Simulation summary

Ga<sub>3</sub>InN<sub>4</sub> (#156) / r2SCAN meta-GGA / electronic part of the relative permittivity (ε<sub>el</sub>) 6.13 / ε<sub>ion</sub> 4.80 / RI 2.48 / double refraction 0.055 / below-gap reflectance 0.180 / electronic polarizability α<sub>e</sub> 14.9 Å³ per formula unit
Ag<sub>3</sub>AsCa<sub>2</sub>O<sub>6</sub> (#12), free holes / r²SCAN + spin-orbit coupling / absolute Seebeck coefficient S(T = 900 K) at doping level N = 1e+18 cm⁻³ 775 μV K⁻¹ / absolute Seebeck coefficient S(T = 900 K) at doping level N = 1e+19 cm⁻³ 582 μV K⁻¹ / absolute Seebeck coefficient S(T = 900 K) at doping level N = 1e+20 cm⁻³ 385 μV K⁻¹ / absolute Seebeck coefficient S(T = 900 K) at doping level N = 1e+21 cm⁻³ 200 μV K⁻¹
Zn2GeO4 (P4122) / r2SCAN meta-GGA / mean atomic volume 10 Å3/atom [experiment: Zn2GeO4 (R-3): volume = 13.41 Å³/atom (diffraction)]
Ta2O5 (C2/m), at 300 K / r2SCAN meta-GGA / v<sub>median</sub> of heat carriers along the axis of largest κ 4.4 km s⁻¹ / median lifetime of heat-carrying phonons along the direction of highest thermal conductivity 2.3 ps
HgCdSe2 (P-4m2), at 300 K / r²SCAN+rVV10 / a-axis lattice thermal conductivity of a single 100 nm grain 0.71 W/m-K / b-axis κ<sub>ph</sub> within one 100 nm crystallite 0.71 W/m-K / grain-interior phonon thermal conductivity parallel to c at 100 nm grain size 0.49 W/m-K
HgAl2Te4 (I-4) / r²SCAN and r²SCAN+rVV10 / refractive index for light polarized perpendicular to the c axis 2.900 / n<sub>c</sub> 2.833
CaNb<sub>4</sub>O<sub>11</sub> (#182) / r2SCAN meta-GGA / electronic part of the relative permittivity (ε<sub>el</sub>) 5.51 / ε<sub>ion</sub> 155 / RI 2.35 / double refraction 0.071 / below-gap reflectance 0.162 / electronic polarizability α<sub>e</sub> 29.6 Å³ per formula unit
CrMg<sub>14</sub>MnO<sub>16</sub> (#47) / r²SCAN+U and HSE06 / static dielectric constant 11